| compound | symmetry | case | functional | remark | highest-frequency Γ mode without LO–TO splitting [cm-1] | measured |
|---|---|---|---|---|---|---|
| ordered Ba$_{1.5}$Sr$_{0.5}$N$_2$Br | P1 | - | r²SCAN | without LO-TO splitting | 1278 | - |
| YZn$_2$Ga$_2$ | I4/mmm | pressure: 4.5 GPa | HSE | without LO-TO splitting | 279 | - |
| Cs$_2$KCo$_3$Se$_6$ | C2/m | (100)-plane biaxial strain: -1.2% | HSE | without LO-TO splitting | 292 | - |
| cubic nitrogen dioxide | - | - | rev-vdW-DF2 | without LO-TO splitting | 1785 | highest zone-centre phonon 1724 cm⁻¹ (Raman) |
| YScIn2N4 | P-42m | - | GGA-PBEsol | without LO-TO splitting | 607 | - |
| L21 MnCo$_2$Si | - | (001)-plane biaxial strain: -1% | r²SCAN | without LO-TO splitting | 334 | - |
| MgZn$_2$O$_3$ | P3m1 | (0001)-plane biaxial strain: +4.5% | GGA-PBEsol | without LO-TO splitting | 551 | - |
| wolframite indium niobate | - | pressure: 4 GPa | GGA-PBEsol | without LO-TO splitting | 808 | InNbO4 (P2/c) at ambient pressure: highest zone-centre phonon 817 cm⁻¹ (powder, Raman spectroscopy) |
| Zr$_2$VC$_3$ | P$\bar{3}$m1 | - | GGA-PBEsol | without LO-TO splitting | 640 | - |
| dimanganese nitride (Mn$_2$N) | P6$_3$/mmc | (0001)-plane biaxial strain: +3.6% | HSE | without LO-TO splitting | 595 | - |
| ScIn$_2$N$_3$ | P$\bar{3}$m1 | - | SevenNet-0 (machine-learned potential) | without LO-TO splitting | 477 | - |
| calcium zirconium oxide (CaZrO$_3$) | Pm$\bar{3}$m | constrained to the CaGeO$_3$ lattice | GGA-PBEsol | without LO-TO splitting | 1051 | - |
| KRbNaInF$_6$ | F$\bar{4}$3m | - | r²SCAN | without LO-TO splitting | 525 | - |
| LaRuRh | Imma | - | HSE | without LO-TO splitting | 264 | - |
| Sn7C | Pmm2 | +1.5% uniaxial strain along [001] | r²SCAN | without LO-TO splitting | 492 | - |
| VPt | P21/m | on the lattice of VNi | r²SCAN | without LO-TO splitting | 374 | - |
| LiHfRhSi | F$\bar{4}$3m | - | LDA | without LO-TO splitting | 438 | - |
| KAsF$_4$ | C2 | - | PET-MAD-S 1.6 (machine-learned potential) | without LO-TO splitting | 608 | - |
| ordered Na$_2$InP$_{0.5}$Sb$_{0.5}$ | Amm2 | - | r²SCAN | without LO-TO splitting | 215 | - |
| Sr$_2$CdTeO$_6$ | Fm$\bar{3}$m | - | MACE-MPA-0 (machine-learned potential) | without LO-TO splitting | 736 | - |
| ordered W$_{0.5}$Mo$_{0.5}$Si | Imm2 | - | SevenNet-l3i5 (machine-learned potential) | without LO-TO splitting | 462 | - |
| ordered In$_{0.25}$Al$_{0.75}$As | I$\bar{4}$2m | - | r²SCAN | without LO-TO splitting | 374 | - |
| Ir$_7$In | Fm$\bar{3}$m | - | PET-MAD-S 1.6 (machine-learned potential) | without LO-TO splitting | 228 | - |
| wurtz-stannite Cu$_2$CdSiS$_4$ | - | pressure: 10 GPa | r²SCAN | without LO-TO splitting | 579 | - |